Computed values

DFT (PBEsol) gives Ca₃GaO (Pm3̄m) an average volume per atom of 21 Å³/atom.
DFT (r2SCAN) gives Al₉Ir₃Y₂ (Cmcm) an average volume per atom of 17 Å³/atom.
DFT (r2SCAN) gives B₂Co₅GeZr₂ (P4/mbm) an average volume per atom of 12 Å³/atom.
r2SCAN+rVV10 predicts that Nb₂O₁₁W₂ (C2/m) has an average volume per atom of 13 Å³/atom.
hybrid DFT (HSE06) gives GaGeN₄P (R3) an average volume per atom of 11 Å³/atom.
DFT (r2SCAN) predicts that C₆HfMo₃ScV (P6̄c2) has an average volume per atom of 11 Å³/atom.
DFT (r2SCAN) gives Mg2Hf2C (P-3m1) an average volume per atom of 19 Å³/atom.
DFT (r2SCAN) predicts that C₄Hf₂Pb₂SnZr₄ (P3m1) has an average volume per atom of 17 Å³/atom.
DFT (LDA) gives InPd (Pm3̄m) an average volume per atom of 17 Å³/atom.
DFT (r2SCAN) gives Hg₄STe₃Ti₂ (P3̄m1) an average volume per atom of 28 Å³/atom.
hybrid DFT (HSE06) predicts that PbMg4O5 (I4/m) has an average volume per atom of 11 Å³/atom.
hybrid DFT (HSE06) predicts that Ba₁₆HgO₂₄Pt₇ (Cmmm) has an average volume per atom of 18 Å³/atom.
DFT (r2SCAN) gives BiCuO₁₂Sr₃Ti₃ (Cc) an average volume per atom of 12 Å³/atom.
DFT (r2SCAN) predicts that As₃B₄P (Pmn2₁) has an average volume per atom of 13 Å³/atom.
DFT (PBEsol) predicts that zirconium silicon selenide (P4/nmm) has an average volume per atom of 18 Å³/atom. When ZrSiSe (P4/nmm) is measured, the volume is 18.30 Å³/atom (diffraction).
r2SCAN+rVV10 predicts that AgBa₄Bi₂Cu (P4/mmm) has an average volume per atom of 36 Å³/atom.
DFT (r2SCAN) predicts that Li₂N₂Ti (Ibca) has an average volume per atom of 11 Å³/atom.
r2SCAN+rVV10 gives InNaTe₂ (I4̄2d) (without spin polarization) an average volume per atom of 37 Å³/atom. Experimentally, InNaTe2 (I4/mcm) has a volume of 31.53 Å³/atom (diffraction).
DFT (r2SCAN) predicts that C₅Mo₂Nb₄ (C2/m) has an average volume per atom of 12 Å³/atom.
DFT (r2SCAN) gives Co₇Ge₄Ti₄ (P4̄3m) an average volume per atom of 13 Å³/atom.
DFT (r2SCAN) predicts that Ag₆Ba₅C₃₂ (P2/m) has an average volume per atom of 16 Å³/atom.
r2SCAN+rVV10 gives CIn₂Sc₂ (P3̄m1) an average volume per atom of 19 Å³/atom.
r2SCAN+rVV10 gives HgBe7Te8 (R3m) an average volume per atom of 24 Å³/atom.
r2SCAN+rVV10 predicts that ORa₃Si (Pnma) has an average volume per atom of 33 Å³/atom.
DFT (r2SCAN) gives F₃Mg₃N (Pm3̄m) an average volume per atom of 11 Å³/atom. In experiments on it, the volume is 10.71 Å³/atom (diffraction).
r2SCAN+U gives FeLi₂O₂ (C2/m) an average volume per atom of 9 Å³/atom.
DFT (r2SCAN) gives Ga₃Mn₅ (Cmmm) an average volume per atom of 14 Å³/atom.
DFT (r2SCAN) predicts that Mo11Re2Ge2 (I4/mmm) has an average volume per atom of 15 Å³/atom.
r2SCAN+rVV10 predicts that CaHg3Cd3O6(OH)Cl (Cm) has an average volume per atom of 16 Å³/atom.
DFT (r2SCAN) gives Cr3Ir2Au2 (P2/m) an average volume per atom of 15 Å³/atom.
DFT (r2SCAN) predicts that Ga₇GeO₂₈Si₇Tc (P1) has an average volume per atom of 11 Å³/atom.
DFT (r2SCAN) gives divanadium phosphide (Pnma) an average volume per atom of 13 Å³/atom.